Q: What does DFT (PBEsol) give for MgSnS2 in Pmm2?
A: The volume is 21 Å^3/atom.

Q: What does r2SCAN meta-GGA give for Co3GeSi in Cmcm (NM calculation)?
A: The volume is 12 Å^3/atom.

Task: estimate the r2SCAN meta-GGA result for PtPdSi in Amm2 ([100] axis strained uniaxially by -1.5%).
Answer: volume 14 Å^3/atom

Q: What does OFR2 give for SbAlO3 in Cm?
A: The volume is 12 Å^3/atom.

Q: What does BEEF-vdW give for BaVI4 in P2/m?
A: The volume is 45 Å^3/atom.

Task: estimate the HSE06 hybrid DFT result for Hg3SnSe2Br6 in C2/m.
Answer: volume 33 Å^3/atom

Task: estimate the rev-vdW-DF2 result for Mo2Ta2S5Se3 in P3m1 (P = 3 GPa).
Answer: volume 18 Å^3/atom

When GeO2 (P42/mnm) is measured, the volume is 9.23 Å³/atom (diffraction).
Q: What does DFT (PBEsol) give for argutite (GeO2)?
A: The volume is 9 Å^3/atom.

Q: What does DFT (PBEsol) give for ScNiNS in P4/mmm?
A: The volume is 13 Å^3/atom.

Experimentally, BaVAs2O8 (P21/c) at ambient pressure has a volume of 13.99 Å³/atom (diffraction).
Task: estimate the DFT (PBEsol) result for BaVAs2O8 in C2/m (P = 15 GPa).
Answer: volume 12 Å^3/atom

Q: What does SevenNet-l3i5 (machine-learned potential) give for Ru3Ni3Ge2Si2 in Cm (ε_biax = -1% in the (010) plane)?
A: The volume is 14 Å^3/atom.

Q: What does DFT (PBEsol) give for Mn2Ag in I4/mmm (remark: not the ground state)?
A: The volume is 14 Å^3/atom.

Q: What does DFT (PBEsol) give for BaRhRuSn2 in P4/nmm?
A: The volume is 23 Å^3/atom.

Experiment gives SiO2 (C2221) a volume of 15.08 Å³/atom (diffraction).
Task: estimate the r2SCAN meta-GGA result for orthorhombic tridymite (SiO2) in C2221.
Answer: volume 15 Å^3/atom

Q: What does SevenNet-0 (machine-learned potential) give for TlLi2BiCl6 in R-3 (P = 2 GPa)?
A: The volume is 27 Å^3/atom.

Task: estimate the SOGGA result for Rb2KAu3Bi2 in R-3m.
Answer: volume 31 Å^3/atom